Computed values

Calculations on ScNbO4 [P21] with GGA-PBEsol (remark: without LO-TO splitting) yield a highest optical phonon frequency at Γ of 785 cm^-1.
With GFN1-xTB (tight binding), we obtain for orthorhombic SnGe9 [Imm2, no. 44] (remark: without LO-TO splitting) a highest optical phonon frequency at Γ of 238 cm^-1.
Calculations on SnHgSeTe [Pm] with PET-OMat-S (machine-learned potential) (remark: without LO-TO splitting) yield a highest optical phonon frequency at Γ of 113 cm^-1.
With GGA-PBEsol, we obtain for reidite (zirconium silicate) [I4_1/a, no. 88] ((100) biaxial strain, ε = +2%) (remark: without LO-TO splitting) a highest optical phonon frequency at Γ of 862 cm^-1. In experiments on unstrained ZrSiO4 (I41/a), the highest zone-centre phonon is 887 cm⁻¹ (298 K, Raman).
With PET-OMat-S+D3(BJ) (machine-learned potential), we obtain for trigonal Be2AsI [P3m1, no. 156] (remark: without LO-TO splitting) a highest optical phonon frequency at Γ of 613 cm^-1.
With GGA-PBE, we obtain for hexagonal AgIn [P-6m2, no. 187] (+1.5% axial strain in the [11-20] direction) (remark: without LO-TO splitting) a highest optical phonon frequency at Γ of 139 cm^-1.
With MACE-MPA-0 (machine-learned potential), we obtain for orthorhombic AuCuCd2Si2 [F222, no. 22] (remark: without LO-TO splitting) a highest optical phonon frequency at Γ of 246 cm^-1.
Calculations on CrMn2Se3 [C2/m] with MACE-MPA-0 (machine-learned potential) (remark: without LO-TO splitting) yield a highest optical phonon frequency at Γ of 189 cm^-1.
Calculations on CdSiN2 [R3m] with PET-OMat-S (machine-learned potential) (remark: without LO-TO splitting) yield a highest optical phonon frequency at Γ of 1039 cm^-1.
Calculations on rhombohedral InAl [R-3m, no. 166] with optB88-vdW (remark: without LO-TO splitting) yield a highest optical phonon frequency at Γ of 177 cm^-1.
With LDA, we obtain for cubic lanthanum hexaboride (LaB6) [Pm-3m, no. 221] (remark: without LO-TO splitting) a highest optical phonon frequency at Γ of 1292 cm^-1. Experimentally, it has a highest zone-centre phonon of 1256 cm⁻¹ (single crystal, A1g mode, highest of the Raman-active modes, Raman scattering).
With GGA-PBE, we obtain for trigonal Mg4V2O9 [P-3c1, no. 165] (remark: without LO-TO splitting) a highest optical phonon frequency at Γ of 770 cm^-1.
With r²SCAN, we obtain for monoclinic ZrTiSe4 [P2/c, no. 13] (remark: without LO-TO splitting) a highest optical phonon frequency at Γ of 277 cm^-1.
Calculations on tetragonal Cs2K3NaO2Te [P-4m2, no. 115] with GGA-PBEsol (remark: without LO-TO splitting) yield a highest optical phonon frequency at Γ of 415 cm^-1.
With LDA, we obtain for B1 aluminum nitride (remark: without LO-TO splitting) a highest optical phonon frequency at Γ of 476 cm^-1. Experimentally, AlN (F-43m) has a highest zone-centre phonon of 646 cm⁻¹ (film, infrared spectroscopic ellipsometry).
Calculations on tetragonal BaTiO3 [P4mm] with rigid-ion Morse (force field) (remark: doubtful; without LO-TO splitting) yield a highest optical phonon frequency at Γ of 644 cm^-1. When it is measured, the highest zone-centre phonon is 515 cm⁻¹ (single crystal, Raman).
Calculations on FeCo2Au4 [R-3m] with PET-OMat-S (machine-learned potential) (remark: without LO-TO splitting) yield a highest optical phonon frequency at Γ of 215 cm^-1.
Calculations on tetragonal PtNiCuAl [P4mm, no. 99] with MACE-MPA-0 (machine-learned potential) (remark: without LO-TO splitting) yield a highest optical phonon frequency at Γ of 253 cm^-1.
With GGA-PBE, we obtain for orthorhombic ScGe2NbO6 [Amm2, no. 38] (remark: without LO-TO splitting) a highest optical phonon frequency at Γ of 735 cm^-1.
With PET-OMAD-S (machine-learned potential), we obtain for trigonal Lu2ScIn9 [P-3m1, no. 164] (remark: without LO-TO splitting) a highest optical phonon frequency at Γ of 169 cm^-1.
Calculations on MgZn2S3 [Imm2] with GGA-PBEsol (remark: without LO-TO splitting) yield a highest optical phonon frequency at Γ of 361 cm^-1.
Calculations on tetragonal HZO (HfZrO4) [P-4m2, no. 115] ((001) biaxial strain, ε = -0.8%) with GGA-PBEsol (remark: without LO-TO splitting) yield a highest optical phonon frequency at Γ of 673 cm^-1.
With PET-MAD-S 1.6 (machine-learned potential), we obtain for tetragonal LuNi2Si2 [I4/mmm, no. 139] (-3% (001) biaxial strain, out-of-plane dimension fixed) (remark: without LO-TO splitting) a highest optical phonon frequency at Γ of 440 cm^-1.
Calculations on Li2O [Fm-3m] (+2.4% biaxial strain in the (110) plane) with rigid-ion Morse (force field) (remark: without LO-TO splitting) yield a highest optical phonon frequency at Γ of 541 cm^-1. In the lab, unstrained Li2O (antifluorite, Fm-3m) shows a highest zone-centre phonon of 520 cm⁻¹ (powder, Raman spectroscopy).
Calculations on hcp cadmium ((0001) biaxial strain, ε = -1.5%) with PET-OMAD-S (machine-learned potential) (remark: without LO-TO splitting) yield a highest optical phonon frequency at Γ of 102 cm^-1.
With SevenNet-0 (machine-learned potential), we obtain for orthorhombic Gd3CeO4 [Amm2, no. 38] (remark: without LO-TO splitting) a highest optical phonon frequency at Γ of 327 cm^-1.
With GGA-PBE, we obtain for rock-salt niobium carbide (remark: without LO-TO splitting) a highest optical phonon frequency at Γ of 511 cm^-1. In the lab, it shows a zone-centre TO phonon of 17 THz (zone-centre optical mode, TO and LO not distinguished).
Calculations on tetragonal SrPbTi2O6 [P4mm, no. 99] with SevenNet-l3i5+D3(BJ) (machine-learned potential) (remark: without LO-TO splitting) yield a highest optical phonon frequency at Γ of 758 cm^-1.
Calculations on cubic gallium arsenide (+1% axial strain in the [110] direction) with SevenNet-0 (machine-learned potential) (remark: without LO-TO splitting) yield a highest optical phonon frequency at Γ of 217 cm^-1. As measured, unstrained GaAs (F-43m) has a highest zone-centre phonon of 269.1 cm⁻¹ (polycrystal, 295 K, micro-Raman).
Calculations on Mg4SSe3 [P-6m2] with GGA-PBEsol (remark: without LO-TO splitting) yield a highest optical phonon frequency at Γ of 287 cm^-1.
With GGA-PBEsol, we obtain for tetragonal AgPO2 [P4mm, no. 99] (at 1.5 GPa) (remark: without LO-TO splitting) a highest optical phonon frequency at Γ of 594 cm^-1.
With PET-OMat-S (machine-learned potential), we obtain for tetragonal InAl2 [I4/mmm, no. 139] (at 4 GPa) (remark: without LO-TO splitting) a highest optical phonon frequency at Γ of 268 cm^-1.